Calculated properties

At the LDA+U level, titanium orthosilicate (TiSiO₄) (space group Cmmm, No. 65) shows a bulk modulus B of 276 GPa.
At the Stillinger-Weber (force field) level, ordered HgSe₀.₂Te₀.₈ (space group R3m, No. 160) shows a bulk modulus B of 44 GPa.
At the MEAM (force field) level, Co₂Ni₂Al₃ (space group R3̄m, No. 166) shows a bulk modulus B of 148 GPa.
At the MACE-MPA-0+D3(BJ) (machine-learned potential) level, LaGaSc₂O₆ (space group R3, No. 146) (fixed LaGaAl₂O₆ cell) shows a bulk modulus B of 295 GPa.
Measurements on Ge (Fd-3m) find a bulk modulus of 75 GPa (diamond, single crystal, adiabatic). At the GFN1-xTB (tight binding) level, germanium (Ge) shows a bulk modulus B of 69 GPa.
As measured, ZrGeO4 (I41/a) has a bulk modulus of 238 GPa (high-pressure angle-dispersive powder X-ray diffraction). According to MACE-MPA-0 (machine-learned potential), zirconium germanate (ZrGeO₄) (space group Cmmm, No. 65) has a bulk modulus B of 196 GPa.
According to GFN1-xTB (tight binding), ordered In₀.₅Al₀.₅P (space group P4̄m2, No. 115) has a bulk modulus B of 70 GPa.
In experiments on HfGeO4 (I41/a), the bulk modulus is 242 GPa (high-pressure angle-dispersive powder X-ray diffraction). According to MACE-MPA-0 (machine-learned potential), hafnium germanate (HfGeO₄) (space group P4̄2₁m, No. 113) has a bulk modulus B of 187 GPa.
In the lab, CdTe (Fm-3m) shows a bulk modulus of 68.7 GPa (6-coordinate, high-pressure phase). According to PBE, NaCl-type cadmium telluride has a bulk modulus B of 47 GPa.
According to PBE, Li₂ZnOSe (space group P4/mmm, No. 123) has a bulk modulus B of 74 GPa.
According to PET-OMat-S+D3(BJ) (machine-learned potential), In₂YAlN₄ (space group P1, No. 1) has a bulk modulus B of 135 GPa.
According to PET-OMAD-S (machine-learned potential), InGa₂PAs₂ (space group P3m1, No. 156) has a bulk modulus B of 63 GPa.
According to r2SCAN, β′-AgZn (space group Pm3̄m, No. 221) has a bulk modulus B of 108 GPa.
According to PET-MAD-S 1.6 (machine-learned potential), W₂MoO₉ (space group Cmmm, No. 65) has a bulk modulus B of 167 GPa.
At the PBE level, MgIn₂As₂ (space group R3̄m, No. 166) shows a bulk modulus B of 47 GPa.
According to PBE, zinc blende Si₀.₅Ge₀.₅ has a bulk modulus B of 74 GPa.
According to PBE, CdZn2S2Te (space group Imm2) has a bulk modulus B of 54 GPa.
As measured, Sc (P63/mmc) has a bulk modulus of 56.6 GPa (CRC Handbook value). According to PBE, beta-scandium has a bulk modulus B of 53 GPa.
When NbC (Fm-3m) is measured, the bulk modulus is 296 GPa. According to SevenNet-l3i5 (machine-learned potential), rock salt niobium monocarbide has a bulk modulus B of 297 GPa.
According to PBE+D3(BJ), In₂Ga₂SSe₃ (space group P3m1, No. 156) has a bulk modulus B of 29 GPa.
Measurements on Fe (Fm-3m) find a bulk modulus of 127 GPa (fcc, zero-pressure term of linear pressure fit, synchrotron X-ray diffraction). At the PBE level, fcc iron (remark: not the ground state) shows a bulk modulus B of 214 GPa.
At the PBEsol level, ordered Ta₀.₅Nb₀.₅C (space group P4/mmm, No. 123) shows a bulk modulus B of 334 GPa.
At the PBE level, ScN (space group Fm-3m) (on the lattice of TbN) shows a bulk modulus B of 56 GPa.
At the SevenNet-0 (machine-learned potential) level, Ca₂Hg₃Si (space group R3̄m, No. 166) shows a bulk modulus B of 43 GPa.
According to PBE, SrGaGeH (space group P3m1, No. 156) has a bulk modulus B of 45 GPa.
According to PET-OMAD-S (machine-learned potential), Zr₃Si₃N₈ (space group R3, No. 146) has a bulk modulus B of 157 GPa.
At the PBE+U+D3 level, CsLiO (space group Cmcm, No. 63) shows a bulk modulus B of 21 GPa.
According to PET-OMAD-S (machine-learned potential), ordered PbGe₁.₅Si₁.₅ (space group Cm, No. 8) has a bulk modulus B of 56 GPa.
At the SevenNet-0 (machine-learned potential) level, BiGaO₃ (space group P6₃/mmc, No. 194) shows a bulk modulus B of 143 GPa.
Measurements on CdO (Fm-3m) find a bulk modulus of 150 GPa (powder, high-pressure X-ray diffraction). At the PBE level, cadmium(II) oxide (CdO) (space group Fm3̄m, No. 225) (fixed CaO cell) shows a bulk modulus B of 107 GPa.
At the PBEsol level, Zr₂CoCu (space group Pm, No. 6) shows a bulk modulus B of 148 GPa.
At the PET-OMAD-S (machine-learned potential) level, WTeSe₆ (space group R3̄, No. 148) shows a bulk modulus B of 47 GPa.